DFT results

1. cubic perovskite PbSnO<sub>3</sub> (Pm-3m, no. 221): DFT-PBEsol heat of formation -1.46 eV per atom
2. Li<sub>4</sub>Fe<sub>2</sub>O<sub>5</sub> (C2/c, no. 15): DFT-r2SCAN calculated lowest unoccupied minus highest occupied band energy on the Brillouin-zone sampling grid (can exceed the band gap, 0 if smaller than 0.1 eV) 1.55 eV
3. FeGe<sub>2</sub>SeTe<sub>2</sub> (P3m1, no. 156): DFT-r2SCAN (remark: not the ground state) heat of formation 0.03 eV per atom
4. RuCoNiAl<sub>6</sub> (P3m1, no. 156): PET-OMat-S (machine-learned potential) volume per atom 15.7 Å3/atom
5. Sc3GaN4 (P-6m2): DFT-r2SCAN calculated band gap 1.75 eV
6. Au<sub>2</sub>Ag<sub>7</sub>Sn<sub>3</sub> (Amm2, no. 38), +1.2% [010]/[100] shear strain: DFT-r2SCAN (remark: doubtful) density of states within about 0.4 eV of the Fermi energy 0.274 states/eV per atom
7. FeGa2S4, sheet, +2.25% biaxial strain in its plane: PBE+rVV10L work function 4.40 eV
8. α-Li<sub>2</sub>O, (001)-plane biaxial strain: +2.4%: SevenNet-l3i5 (machine-learned potential) (remark: without LO-TO splitting) highest optical phonon frequency at Γ 502 cm-1 [lab value: unstrained Li2O (antifluorite, Fm-3m): highest zone-centre phonon 520 cm⁻¹ (powder, Raman spectroscopy)]
9. LaLuAl2O6 (R32): HSE06@PBE (remark: doubtful) calculated band gap 7.07 eV
10. ordered Ge<sub>0.5</sub>Si<sub>0.5</sub>O<sub>2</sub> (Cmmm, no. 65): DFT-PBEsol volume per atom 8.6 Å3/atom
11. Ba2TiSnO6 (P4/mmm), +2.4% biaxial strain in the (001) plane: DFT-r2SCAN cell parameter a 5.882 Å, c-axis lattice parameter 4.017 Å, density ρ 6.420 g/cm³, avg. NN distance r<sub>NN</sub> 2.193 Å, distance from barium to the closest atom in its first coordination shell 2.891 Å, longest Ba bond length in the first coordination shell 2.941 Å
12. Ti<sub>3</sub>Nb<sub>2</sub>Cr<sub>3</sub>N<sub>8</sub> (Pm, no. 6): DFT-r2SCAN density of states within about 0.4 eV of the Fermi energy 0.323 states/eV per atom, spin polarization near E<sub>F</sub> -16.15 %, maximum local spin moment 2.169 μB
13. Pb<sub>3</sub>CdSe<sub>4</sub> (C2/m, no. 12), (100)-plane biaxial strain: -1.5%: DFT-PBEsol volume per atom 26.5 Å3/atom
14. ordered Hf<sub>0.5</sub>Zr<sub>0.5</sub>O<sub>2</sub> (P-4m2, no. 115), at 6 gigapascals: DFT-r2SCAN (remark: doubtful) hole effective mass (harmonic mean over directions) 1.198 m_e
15. zinc-blende ZnS (F-43m, no. 216): HSE06@PBE calculated band gap 3.41 eV [lab value: band gap 3.68 eV (cubic, 298 K)]
16. B<sub>3</sub>AlP<sub>4</sub> (P-4m2, no. 115): GFN1-xTB (tight binding) volume per atom 14.1 Å3/atom